formula & space group & case & method & remark & result & expt. \\
\hline
trigonal Se & P3$_1$21, No. 152 & +4.5% uniaxial strain along [11-20] & r²SCAN+D3(BJ) & - & volume 27.5 Å^3/atom & unstrained Se (P3121): volume 26.10 Å³/atom (diffraction) \\
Ta4Ru & I4/m & - & PET-OMat-S (machine-learned potential) & - & bulk modulus 216 GPa & - \\
monoclinic Sn$_3$O$_4$ & P2$_1$/c, No. 14 & +1.5% uniaxial strain along [001] & r²SCAN+rVV10 & - & lattice parameter a 8.099 Å; cell parameter along the b axis 4.798 Å; unit-cell edge length c 5.847 Å; ρ$_{calc}$ 6.157 g/cm³; average distance from each atom to its closest neighbor 2.073 Å; d$_{min}$(O–first shell) 2.071 Å & - \\
K3TaSeTe3 & R3m & +0.5% uniaxial strain along [0001] & HSE & - & calculated smallest valence-to-conduction band gap at the same k-point 2.060 eV; harmonic average of the effective mass of holes over crystal directions 0.705 m0 & - \\
monoclinic ordered Cd$_{0.4}$Hg$_{0.6}$S$_{0.4}$Se$_{0.6}$ & Cm, No. 8 & -3.6% biaxial strain in the (100) plane, other dimensions held & B1WC & - & calculated E$_g$ 0.60 eV & - \\
trigonal ordered Ga$_{0.5}$Al$_{0.5}$N & P3m1, No. 156 & P3m1 order with 12% unlike pairs & DFT-LDA & - & calculated E$_g$ 2.43 eV & - \\
BeFe2Si & P4/mmm & - & r²SCAN+SOC & - & near-Fermi-level density of states (DOS, window half-width ≈ 0.2 eV) 0.736 states/eV per atom; maximum spin magnetic moment on a single atom 0.735 μ_B; highest atom-resolved orbital moment m$_L$ in absolute value 0.027 μ_B & - \\
hexagonal MoTaCN & P6$_3$mc, No. 186 & P3m1 order with 25% unlike pairs & r²SCAN & - & ρ$_{calc}$ 11.71 g/cm³; average distance from each atom to its closest neighbor 2.203 Å & - \\
HfTaMo2Ge2 & P4mm & - & MS-B86bl & - & volume 16.6 Å^3/atom & - \\
rock-salt GaP & - & - & r²SCAN & - & formation energy -0.02 eV/atom & GaP (F-43m): formation enthalpy -24 kcal/mol (298 K) \\
Cs$_2$O & - & two-dimensional (2D) nanosheet & GGA-PBEsol & - & calculated E$_g$ 0.87 eV & - \\
tetragonal CoPbBaGe$_2$ & I4mm, No. 107 & - & GGA-PBEsol & - & bulk modulus 75 GPa & - \\
tetragonal Ga$_2$Se$_2$Te & I4$_1$md, No. 109 & -1.5% biaxial strain in the (001) plane & GGA-PBEsol & - & harmonic average of the effective mass of holes over crystal directions 0.349 m0; strain energy E$_s$ 2.753 meV/atom; average in-plane normal stress (+ tensile, − compressive) -0.978 GPa & - \\
rhombohedral In$_7$P$_4$As$_3$ & R3m, No. 160 & R3m order with 43% unlike pairs & GGA-PBEsol & - & formation energy -0.19 eV/atom & - \\
trigonal ordered In$_{0.25}$Al$_{0.75}$Sb$_{0.625}$As$_{0.375}$ & P3m1, No. 156 & -1.5% biaxial strain in the (0001) plane, other dimensions held & TASK & - & strong-absorption onset (α = 10 μm⁻¹) 3.134 eV; reflectivity at 589 nm 27.10 %; n(589 nm) 3.171; extinction coefficient k at 589 nm 0.059; n(193 nm) 1.451; extinction coefficient k at 193 nm 2.693 & - \\
monoclinic In$_3$S$_4$ & C2/m, No. 12 & - & r²SCAN & - & minimum In–neighbor distance d$_{min}$ 2.557 Å & - \\
orthorhombic Ag$_3$CrTe$_4$ & Ima2, No. 46 & - & mBEEF & - & near-Fermi-level density of states (DOS, window half-width ≈ 0.4 eV) 0.585 states/eV per atom; spin polarisation of the electronic states near the Fermi level 29.59 %; maximum spin magnetic moment on a single atom 3.424 μ_B & - \\
Mn2CrSnS6 & R3 & - & PBEsol+DMFT & - & highest long-lived on-site d-electron moment in the paramagnetic (PM) phase 4.092 μ_B; largest instantaneous d-shell moment m$_{inst}$ 4.193 μ_B & - \\
rhombohedral Co$_2$SSe$_2$ & R$\bar{3}$m, No. 166 & - & PBEsol+DMFT & - & highest long-lived on-site d-electron moment in the paramagnetic (PM) phase 0.237 μ_B; largest instantaneous d-shell moment m$_{inst}$ 1.385 μ_B; m*/m$_{band}$ 1.478 & - \\
monoclinic Ta$_6$Ti$_2$Zr & C2/m, No. 12 & - & r²SCAN & without LO-TO splitting & highest phonon wavenumber at q = 0 (without LO–TO splitting) 195 cm⁻¹ & - \\
MnFeIr2Co2Pb2 & P-4m2 & - & PET-OMat-S (machine-learned potential) & - & C44 57.30 GPa; isotropic Poisson ratio (VRH) 0.399; longitudinal sound speed in the polycrystalline material 3.724 km/s; isotropic aggregate V$_S$ 1.530 km/s; θ$_D$^el 205.9 K & - \\
YScO4 & Cm & -1% biaxial strain in the (001) plane & GGA-PBEsol & doubtful & CBM effective mass 1.09 m0 & - \\
monoclinic Pb$_4$H$_8$N$_2$S$_2$ & C2/c, No. 15 & - & rVV10 & - & CBM effective mass 0.66 m0 & - \\
rhombohedral WZrRuN$_2$ & R3m, No. 160 & - & r²SCAN & - & ρ$_{calc}$ 11.11 g/cm³; average distance from each atom to its closest neighbor 2.112 Å; lattice parameter a 3.109 Å; unit-cell edge length c 21.66 Å; mean distance d$_{avg}$ of the 3 nearest atoms from the W site 2.155 Å & - \\